Calculated properties

When GaB2As3 (Imm2, no. 44) (+0.5% biaxial strain in the (001) plane) is calculated with HSE06@PBE, the calculated E_g is 1.2 eV.
When BeSeO4 (I-4, no. 82) (on the lattice of BeSO4) is calculated with GW (G₀W₀@PBE), the calculated E_g is 7.3 eV.
When Al3P2As (Imm2, no. 44) (+2.4% biaxial strain in the (001) plane, other dimensions held) is calculated with GW (G₀W₀@PBE), the calculated E_g is 2.1 eV.
When CdMnS2 (P3m1, no. 156) is calculated with HSE03 (remark: not the ground state), the calculated E_g is 1.8 eV. In the lab, Mn0.5Cd0.5S (alloy) shows an optical gap of 2.24 eV (powder, direct-gap plot, (αhν)^2, diffuse reflectance Tauc plot).
When HfZrTi2O8 (Amm2, no. 38) is calculated with HSE03, the calculated E_g is 3.6 eV.
When La2AlTaO7 (Cmmm, no. 65) is calculated with DFT (PBE), the calculated E_g is 0.7 eV.
We ran DFT (PBEsol) on Cd4SSeTe2 (P3m1, no. 156) (-1% uniaxial strain along [0001]) (remark: doubtful: the gap is so narrow that the bands may be crossed or inverted) and found that its calculated E_g is 0.1 eV.
When Ti2CN (R-3m, no. 166) (+1.6% uniaxial strain along [0001], other dimensions held) is calculated with DFT (PBEsol), the calculated E_g is 0.0 eV.
When Ni3CdGe4Se8 (Pm, no. 6) is calculated with hybrid DFT (HSE06), the calculated E_g is 0.0 eV.
We ran DFT (r2SCAN) on TiO2 (P6222, no. 180) (at 6 GPa) and found that its calculated E_g is 4.1 eV. When TiO2 (phase not stated) at ambient pressure is measured, the band gap is 3.0 eV (bulk).
When SnSi5C6 (P3m1, no. 156) is calculated with HSE06@PBE, the calculated E_g is 1.6 eV.
We ran HSE06@PBE on SnGe2SiO8 (Immm, no. 71) and found that its calculated E_g is 3.8 eV.
When Al3As2Sb (Imm2) (+1.12% shear strain between [100] and [001]) is calculated with DFT (PBEsol), the calculated E_g is 1.0 eV.
We ran DFT (PBE) on Si4C3Ge (Amm2, no. 38) and found that its calculated E_g is 0.0 eV.
We ran DFT (PBE) on Sn6S3SeTe2 (C2/m, no. 12) and found that its calculated E_g is 0.0 eV.
We ran optB86b-vdW on SrTiNi2Zn (Amm2, no. 38) (-2% biaxial strain in the (001) plane) and found that its calculated E_g is 0.0 eV.
When PdPtGeSi (Pm, no. 6) (at 5 GPa) is calculated with r2SCAN+rVV10+SOC, the calculated E_g is 0.0 eV.
When cubic SrTiO3 (Pm-3m, no. 221) (started as Pm-3m) is calculated with AM05, the calculated E_g is 1.9 eV. As measured, it has a band gap of 3.2 eV (cubic perovskite).
We ran HSE06@PBE on HfZrSiGeO8 (I-4m2, no. 119) (+3.6% biaxial strain in the (001) plane, other dimensions held) and found that its calculated E_g is 6.1 eV.
We ran revPBE on a free-standing 2D crystal of ZrS2 (+4.8% uniaxial strain in its plane, at right angles to a shortest lattice vector) and found that its calculated E_g is 1.3 eV.
When Hg4SSeTe2 (Pm) is calculated with DFT (PBEsol), the calculated E_g is 0.0 eV.
When CdMnSeTe (Cm, no. 8) (+1.5% uniaxial strain along [100]) is calculated with hybrid DFT (HSE06), the calculated E_g is 1.5 eV.
When Ca3WO6 (R-3, no. 148) (+2% biaxial strain in the (0001) plane) is calculated with HSE06@PBE, the calculated E_g is 5.1 eV. In experiments on unstrained Ca3WO6 (P21/c), the band gap is 3.6 eV (powder, diffuse reflectance).
When Ba2ZnN2 (I4/mmm, no. 139) is calculated with PBE0@PBE, the calculated E_g is 1.9 eV.
We ran HSE06@PBE on alpha-PbF2 (+1% biaxial strain in the (010) plane) and found that its calculated E_g is 5.5 eV. In experiments on unstrained PbF2 (phase not stated), the band gap is 5.8 eV (300 K).
When wurtzite InSb is calculated with DFT (r2SCAN) (remark: doubtful: so small a gap may close between the k-points), the calculated E_g is 0.1 eV. Experimentally, InSb (ZnS type, F-43m) has a band gap of 0.17 eV (298 K).
When Sn4PbSi3 (Pmm2, no. 25) is calculated with DFT-LDA, the calculated E_g is 0.0 eV.
When a free-standing 2D crystal of BiInSe3 is calculated with HSE06@PBE, the calculated E_g is 1.1 eV.
When Pb2ZrTiO6 (I4mm, no. 107) (+2% biaxial strain in the (001) plane) is calculated with SCAN, the calculated E_g is 2.6 eV.
We ran HSE06@PBE on Ga2S2Te (I41md, no. 109) and found that its calculated E_g is 2.9 eV.
We ran HSE06@PBE on AsAlO3 (R3m) (at 4.5 GPa) and found that its calculated E_g is 5.4 eV.
We ran PBE0@PBE on W2Mo2Se7Te (Pm, no. 6) and found that its calculated E_g is 1.8 eV.